First-principles data

BaHo2CuO5 (Pnma) by r²SCAN -> cell volume per atom 13 Å³ per atom; vs lab value: volume = 13.67 Å³/atom (diffraction)
otavite (cadmium carbonate) (No. 167) by SCAN -> E$_{form}$ -1.5 eV/atom; vs lab value: formation enthalpy = -750.6 kJ/mol